Computed values

| Crystal | Space group | System | Functional | Remark | Result | expt. |
|---|---|---|---|---|---|---|
| Sb$_{4}$Ta$_{2}$O$_{11}$ | #2 | - | SevenNet-0 (machine-learned potential) | - | G$_{H}$ 28.51 GPa; modulus of elasticity (Hill average) 69.89 GPa; Poisson's ratio from the Hill-averaged bulk and shear moduli 0.226; longitudinal sound speed in the polycrystalline material 3.513 km/s; transverse acoustic velocity v$_{T}$ in polycrystalline form 2.091 km/s; θ$_{D}$ from elastic constants 277.3 K | - |
| PbZn4S3Se2 | C2/m | - | PET-OMAD-S (machine-learned potential) | without LO-TO splitting | maximum zone-center phonon frequency (no LO-TO splitting) 286 cm⁻¹ | - |
| Ta$_{2}$IrAl$_{3}$ | #194 | under an applied pressure of 16 GPa | DFT (r2SCAN) | - | mean atomic volume 14.3 Å³ per atom | - |
| TaMn$_{4}$Al$_{3}$ | #123 | - | rSCAN | - | net magnetization 1.18 μ_B/atom | - |
| LiBa$_{2}$AgP$_{2}$ | #187 | - | DFT-PBEsol | doubtful | static dielectric constant ε$_{0}$ 26.4 | - |
| Sn3PtS6Se2 | C2/m | - | rev-vdW-DF2 | - | computed E$_{gap}$ 0.68 eV | - |
| Ca$_{2}$Ni$_{2}$O$_{5}$ | #123 | - | HSEsol | - | mean atomic volume 10.6 Å³ per atom | - |
| SnGe4Se5 | C2/m | -1% uniaxial strain along [100] | MACE-MPA-0 (machine-learned potential) | - | mean atomic volume 23.5 Å³ per atom | - |
| Mo4Ru6CoNi | Cm | -0.75% uniaxial strain along [001] | hybrid DFT (HSE06) | - | average DOS within approximately ±0.4 eV of the Fermi level 0.724 states/eV per atom | - |
| Co$_{2}$In$_{3}$Ni$_{2}$ | #160 | - | SevenNet-l3i5 (machine-learned potential) | - | formation energy from the elements 0.34 eV per atom | - |
| HfTaCN | P3m1 | - | hybrid DFT (HSE06) | - | computed E$_{gap}$ 0.00 eV | - |
| C4H5N3O5 | P-1 | - | HSE06+D3(BJ) | - | mean atomic volume 9.9 Å³ per atom | volume = 9.84 Å³/atom (170 K, diffraction) |